trigonal Co2Sb2Zr [No. 164], at a pressure of 1.5 GPa
functional: DFT-PBEsol
V/N: 18 Å³ per atom

trigonal Cd3Mg3S2Se4 [No. 156]
functional: PET-OMAD-S (machine-learned potential)
V/N: 26 Å³ per atom

monoclinic Ge4La3Pd2 [No. 12]
functional: DFT-r2SCAN
V/N: 23 Å³ per atom

monoclinic As4Ga2Sr3 [No. 15], (100) in-plane biaxial strain of -0.8%
functional: DFT-HSE06
V/N: 27 Å³ per atom

hexagonal delafossite CuO2Y, (10-10) in-plane biaxial strain of -2.4%
functional: DFT-r2SCAN
V/N: 15 Å³ per atom

orthorhombic As5In6P [No. 21], (100) in-plane biaxial strain of +2%
functional: PET-MAD-S 1.6 (machine-learned potential)
V/N: 28 Å³ per atom

Mg4ZnS5 [R3m]
functional: DFT-PBEsol
V/N: 22 Å³ per atom

hexagonal manganese(III) iodide (MnI3) [No. 193]
functional: r²SCAN+rVV10
V/N: 35 Å³ per atom

chalcopyrite ZnSnN2 [I-42d]
functional: vdW-DF-C09
V/N: 14 Å³ per atom

hexagonal AsPtYb [No. 189], at a pressure of 6 GPa
functional: MACE-MPA-0 (machine-learned potential)
V/N: 18 Å³ per atom

orthorhombic Al2CdCu4Te8Zn [No. 38]
functional: DFT-r2SCAN
V/N: 28 Å³ per atom

ReNiSn [F-43m]
functional: PET-OMat-S (machine-learned potential)
V/N: 17 Å³ per atom

tetragonal FeInRh2 [No. 123], ordered P4/mmm structure with 67% unlike-atom pairs
functional: DFT-PBEsol
V/N: 15 Å³ per atom

B2AsN [R3m]
functional: PET-MAD-S 1.6 (machine-learned potential)
V/N: 10 Å³ per atom

trigonal Mo3Nb2Ti4 [No. 164]
functional: DFT-PBEsol
V/N: 16 Å³ per atom

Ba5Se2S2Te [Immm]
functional: DFT-HSE06
V/N: 36 Å³ per atom

TiCoSn [P-62m]
functional: PET-OMat-S (machine-learned potential)
V/N: 16 Å³ per atom
experiment: TiCoSn (F-43m): volume = 18.08 Å³/atom (diffraction)

tetragonal Au2BiP [No. 122]
functional: DFT-r2SCAN
V/N: 24 Å³ per atom

orthorhombic AsBi2Zr3 [No. 63]
functional: DFT-PBEsol
V/N: 23 Å³ per atom

GaAl3P2As2 [Amm2]
functional: DFT-r2SCAN
V/N: 22 Å³ per atom

tetragonal Cu3Pt [No. 129]
functional: MEAM (force field)
V/N: 13 Å³ per atom

hexagonal B6MgTi2 [No. 191]
functional: DFT-r2SCAN
V/N: 9 Å³ per atom

monoclinic L-histidine (C6H9N3O2)
functional: SevenNet-0+D3(BJ) (machine-learned potential)
V/N: 8 Å³ per atom
experiment: volume = 8.85 Å³/atom (105 K, diffraction)

Ag2TiF6 [P-31m]
functional: PET-MAD-S 1.6+D3(BJ) (machine-learned potential)
V/N: 14 Å³ per atom